First-principles data

1. La2O3 (space group #191), relaxed from P-62m: GGA-PBE (remark: without LO-TO splitting) ω_max(Γ) 554 cm-1; vs experiment: La2O3 (P-3m1): highest zone-centre phonon = 408 cm⁻¹ (single crystal, Raman spectroscopy)
2. ScInN2 (space group #166), +0.75% uniaxial deformation along [0001]: PET-MAD-S 1.6 (machine-learned potential) atomic volume 12.0 Å3/atom
3. calcite (CaCO3), (0001) biaxial strain, ε = -0.8%: HSE06@PBE calculated Eg^dir 7.378 eV
4. Mn2SeTe (space group #187), (0001) biaxial strain, ε = -1.6%: rev-vdW-DF2 (remark: doubtful) density of electronic states g(E) within roughly 0.2 eV on either side of the Fermi level 0.148 states/eV per atom